Task: estimate the DFT (LDA) result for cubic Na₂CdGe (space group F4̄3m).
Answer: incompressibility 39 GPa

Task: estimate the PET-OMat-S (machine-learned potential) result for Al2AsSb (space group P-4m2).
Answer: incompressibility 57 GPa

Task: estimate the DFT (PBE) result for rock-salt vanadium carbide (lattice fixed to that of VN).
Answer: incompressibility 343 GPa

Task: estimate the DFT (PBEsol) result for monoclinic Sn₃CO₈ (space group C2).
Answer: incompressibility 115 GPa

Q: What does MACE-MPA-0 (machine-learned potential) give for monoclinic ordered VSe₀.₅Te₀.₅ (space group C2/m)?
A: The incompressibility is 64 GPa.

Q: What does MACE-MPA-0 (machine-learned potential) give for MnSnNBi (space group P3m1) (remark: not the ground state; doubtful: it relaxed to a cell whose proportions differ from the given one's by over 8%)?
A: The incompressibility is 39 GPa.

Q: What does rev-vdW-DF2 give for orthorhombic ordered Sn₀.₅Ge₀.₅S (space group Pmc2₁)?
A: The incompressibility is 33 GPa.

Task: estimate the PBE+D3(BJ) result for rhombohedral ordered In₀.₅Ga₀.₅Se (space group R3m).
Answer: incompressibility 29 GPa

Q: What does DFT (PBEsol) give for PdP2 (space group C2/c)?
A: The incompressibility is 124 GPa.

Q: What does MACE-MPA-0 (machine-learned potential) give for Al4P3Sb (space group Amm2) (on the lattice of Al4P3As)?
A: The incompressibility is 111 GPa.

Q: What does DFT (r2SCAN) give for WO3 (space group Pm-3m)?
A: The incompressibility is 258 GPa.
Measurements on WO3 (P21/c) find a bulk modulus of 27 GPa.

Q: What does PBE+D4 give for tetragonal Li₂CdSiTe₄ (space group I4̄)?
A: The incompressibility is 32 GPa.

Q: What does SevenNet-l3i5+D3(BJ) (machine-learned potential) give for rhombohedral Mg₂TiHfO₆ (space group R3)?
A: The incompressibility is 157 GPa.

Task: estimate the DFT (LDA) result for ε-gallium telluride.
Answer: incompressibility 28 GPa
Experiment gives GaTe (C2/m) a bulk modulus of 36.1 GPa (high-pressure diffraction).

Q: What does AM05 give for zinc-blende CdSe (space group F-43m)?
A: The incompressibility is 49 GPa.
In the lab, CdSe (wurtzite, P63mc) shows a bulk modulus of 53 GPa.

Task: estimate the SevenNet-l3i5 (machine-learned potential) result for orthorhombic TiTeO₄ (space group Cmmm).
Answer: incompressibility 159 GPa

Q: What does PET-OMat-S (machine-learned potential) give for orthorhombic Ti₂CoAuP₂ (space group Pmn2₁)?
A: The incompressibility is 132 GPa.

Q: What does MACE-MPA-0 (machine-learned potential) give for InN (space group Fm-3m) (on the lattice of YN)?
A: The incompressibility is 90 GPa.
Experimentally, InN (rock-salt, Fm-3m) has a bulk modulus of 163 GPa (high-pressure phase, zero-pressure value, energy-dispersive XRD).

Q: What does CHGNet 0.3.0 (machine-learned potential) give for orthorhombic WNbO₄ (space group Cmmm) (remark: doubtful: it relaxed to a cell whose proportions differ from the given one's by over 8%)?
A: The incompressibility is 162 GPa.

Task: estimate the Stillinger-Weber (force field) result for trigonal Hg₃SeTe₂ (space group P3m1).
Answer: incompressibility 45 GPa

Q: What does rigid-ion Morse (force field) give for cubic titanium orthosilicate (TiSiO₄) (space group F4̄3m) (lattice fixed to that of SnSiO₄)?
A: The incompressibility is 63 GPa.

Q: What does DFT (LDA) give for ZnHgTe2 (space group P3m1)?
A: The incompressibility is 49 GPa.

Q: What does PET-OMat-S (machine-learned potential) give for PtCo3SnS2 (space group R-3m)?
A: The incompressibility is 100 GPa.

Task: estimate the MACE-MPA-0 (machine-learned potential) result for monoclinic Ge₂CO₆ (space group C2) (lattice fixed to that of Si₂CO₆).
Answer: incompressibility 110 GPa

Task: estimate the DFT (PBEsol) result for B2 InLa.
Answer: incompressibility 54 GPa

Task: estimate the PBEsol+U result for cubic perovskite PbMoO₃.
Answer: incompressibility 195 GPa

Q: What does PET-OMat-S (machine-learned potential) give for tetragonal ThPb₂ (space group P4/nmm)?
A: The incompressibility is 58 GPa.

Q: What does SevenNet-l3i5 (machine-learned potential) give for orthorhombic SnGeHfSiO₈ (space group Imm2)?
A: The incompressibility is 218 GPa.

Q: What does SevenNet-0 (machine-learned potential) give for orthorhombic Ag₂Au₂OSe (space group Amm2)?
A: The incompressibility is 46 GPa.

Q: What does PET-OMat-S+D3(BJ) (machine-learned potential) give for Al3As2Sb (space group C2221)?
A: The incompressibility is 66 GPa.

Task: estimate the DFT (r2SCAN) result for wurtzite GaAs (space group P63mc).
Answer: incompressibility 74 GPa
Experimentally, GaAs (F-43m) has a bulk modulus of 75.5 GPa.

Task: estimate the DFT (PBEsol) result for Al4Sb3As (space group P-43m).
Answer: incompressibility 57 GPa